Crystal; Symmetry; System; Theory; Remark; Result; experimental value
beryllium strontium arsenide (Be2SrAs2); P-3m1, no. 164; -; PBEsol; without LO-TO splitting; ω_max(Γ) 469 cm^-1; -
Pb2GeSiO8; C2/m; -; r²SCAN+rVV10; -; average volume per atom 11.0 A^3/atom; -
Si4C3Ge; P-43m, no. 215; -; PET-OMAD-S (machine-learned potential); "metallic, and in good metals electrons carry most of the heat; the lattice part leaves out scattering by electrons, so may be too high"; "direction-averaged lattice contribution to the thermal conductivity at 300 K 68.33 W/(m K); average κL at 300 K (isotopically pure) 82.17 W/(m K)"; -
D022 TaPd3; -; uniaxial strain ε = +1.2% along [100]; EAM (force field); -; lowest ω_opt(Γ) (< 0 if imaginary) 96.85 cm^-1; -
TiMo4Al3; I4/mmm; on the lattice of TiCu4Al3; r²SCAN-L; -; density of states within about 0.2 eV of the Fermi energy 1.024 states/eV per atom; -
Ga2AlP2As; Imm2, no. 44; -; r²SCAN; -; maximum first-shell bond length around arsenic 2.451 angstrom; -
MoGeSi; Cmmm, no. 65; -; PBEsol; without LO-TO splitting; ω_max(Γ) 388 cm^-1; -
LaThN2I; P2_1/m, no. 11; -; HISS+SOC; doubtful; CBM effective mass 0.38 m_e; -
lanthanum gold selenide (LaAuSe2); Pnnm, no. 58; (010) in-plane biaxial strain of -4.5%, no out-of-plane cell relaxation; r²SCAN; without LO-TO splitting; ω_max(Γ) 231 cm^-1; -
ordered GaP0.5As0.5; Cm, no. 8; -; GFN1-xTB (tight binding); -; average volume per atom 23.2 A^3/atom; -
In2GaP2As; Cm, no. 8; keeping the In2GaP2Sb lattice; HSE06; -; calculated E_gap 0.69 eV; -
intermetallic CaLa2Ir; R3m, no. 160; -; PET-OMat-S (machine-learned potential); -; "polycrystalline shear modulus in the Voigt-Reuss-Hill approximation 10.33 GPa; Young's modulus (Voigt–Reuss–Hill average) 27.04 GPa; c11 48.68 GPa; c12 22.99 GPa; c13 15.03 GPa; c33 25.18 GPa"; -
Al6NP5; P3m1, no. 156; -; PET-MAD-S 1.6 (machine-learned potential); -; average volume per atom 18.7 A^3/atom; -
TaNb2Mn3Co3Ga3; Imm2; -; SG4; -; calculated E_gap 0.00 eV; -
lanthanum zirconium cobalt silicide (LaZrCo2Si2); P-3m1, no. 164; (0001) biaxial strain, ε = -3%; PBEsol; -; "density of states within about 0.2 eV of the Fermi energy 0.933 states/eV per atom; energy relative to the unstrained structure 21.34 meV atom⁻¹; half-trace of the in-plane stress tensor (compression negative) -6.055 GPa"; -
intermetallic CuInBi; P6_3mc, no. 186; keeping the AuInBi lattice; r²SCAN; -; density of states within about 0.2 eV of the Fermi energy 0.494 states/eV per atom; -
intermetallic Mo2PtNi; Pmm2, no. 25; -; r²SCAN; -; "density of states within about 0.2 eV of the Fermi energy 0.759 states/eV per atom; Fermi-surface average of vF 3.543 10⁵ m/s"; -
intermetallic Zr4Ta4AgAu3; I4mm, no. 107; -; PBEsol; without LO-TO splitting; ω_max(Γ) 201 cm^-1; -
RbClF; I4/mmm, no. 139; -; r²SCAN; -; "mean electronic dielectric constant ε∞ 2.526; polarization-averaged long-wavelength refractive index 1.589; birefringence Δn (ne − no) 0.419"; -
beryllium cadmium telluride (Be4CdTe5); I-4m2, no. 119; -; LDA; -; enthalpy of formation -0.32 eV atom⁻¹; -
Bi2Te3-type In2Te3; -; -; r²SCAN-L; -; density of states within about 0.2 eV of the Fermi energy 0.250 states/eV per atom; -
intermetallic Mo8Pd; I4/mmm, no. 139; -; r²SCAN; -; average volume per atom 15.7 A^3/atom; -
intermetallic Hf4PdGa; I422, no. 97; -; r²SCAN; -; average volume per atom 19.5 A^3/atom; -
Au2Al2SeS3; C2, no. 5; -; r²SCAN+D4; -; calculated minimum direct energy gap 2.020 eV; -
cesium ytterbium chloride (Cs2YbCl4); I4/mmm, no. 139; -; PBEsol; doubtful; "length of lattice vector a 5.267 angstrom; shortest Cl–X distance (X in the first shell) 2.634 angstrom; maximum first-shell bond length around chlorine 2.666 angstrom"; -
CdZnSSe; P3m1, no. 156; -; LDA; -; calculated E_gap 1.08 eV; Cd0.5Zn0.5S0.5Se0.5 (wurtzite, P63mc): band gap 2.43 eV (film, 300 K, optical transmission)
MgZn2Cd3Se3Te3; Cm, no. 8; -; HSE06; -; CBM effective mass 0.14 m_e; -
BaSr3Sb2O; I4mm, no. 107; -; PBEsol; -; average volume per atom 31.0 A^3/atom; -
intermetallic La2CoSn; R3m, no. 160; (11-20) biaxial strain, ε = +1.6%; HSE06; -; average volume per atom 27.6 A^3/atom; -
sodium tin zirconium sulfide (Na2SnZrS4); P2/m, no. 10; -; HSE06; -; calculated E_gap 0.25 eV; -
Na2CdSTe; P3m1, no. 156; -; SOGGA; -; static εr 11.4; -
PbZn3Se2Te2; Amm2, no. 38; -; LDA; -; enthalpy of formation -0.40 eV atom⁻¹; -